SCAN predicts that KDP-type ammonium dihydrogen arsenate has a mean atomic volume of 9.2 Å^3/atom. As measured, NH6AsO4 (I-42d) has a volume of 9.53 Å³/atom (diffraction).

MACE-MPA-0 (a learned potential that was trained on PBE), at its own relaxed structure and not DFT's gives tetragonal BaC2 [I4/mmm] a mean atomic volume of 22.9 Å^3/atom.

r²SCAN0 gives Na2SiO3 (sodium metasilicate) [Cmc21, No. 36] a mean atomic volume of 12.5 Å^3/atom. In the lab, it shows a volume of 12.58 Å³/atom (diffraction).

vdW-DF3-opt2 predicts that Ba2GaSe4 [P21/c] has a mean atomic volume of 30.1 Å^3/atom.

rev-vdW-DF2 predicts that Fe2VSn [Fm-3m] has a mean atomic volume of 13.3 Å^3/atom. In experiments on it, the volume is 13.23 Å³/atom (diffraction).

r2SCAN gives L12 YPd3 [Pm-3m] a mean atomic volume of 17.3 Å^3/atom. In the lab, it shows a volume of 16.74 Å³/atom (diffraction).

rev-vdW-DF2 gives ScAu [Pm-3m] a mean atomic volume of 19.3 Å^3/atom. Measurements on it find a volume of 19.14 Å³/atom (diffraction).

r2SCAN predicts that InAs (indium arsenide) has a mean atomic volume of 28.5 Å^3/atom. As measured, it has a volume of 27.79 Å³/atom (diffraction).

r²SCAN+rVV10 predicts that NiAs-type manganese arsenide has a mean atomic volume of 17.1 Å^3/atom. Measurements on MnAs (Pnma) find a volume of 16.73 Å³/atom (diffraction).

PBEsol gives Cs2Hg6S7 [P42nm, No. 102] a mean atomic volume of 27.0 Å^3/atom. Measurements on Cs2Hg6S7 (P42nm) find a volume of 27.62 Å³/atom (215 K, diffraction).

rVV10 predicts that iridarsenite (iridium diarsenide) has a mean atomic volume of 18.7 Å^3/atom. In experiments on it, the volume is 17.34 Å³/atom (diffraction).

HSE06 gives PdGa [P213, No. 198] a mean atomic volume of 14.9 Å^3/atom. As measured, PdGa (P213) has a volume of 14.68 Å³/atom (295 K, diffraction).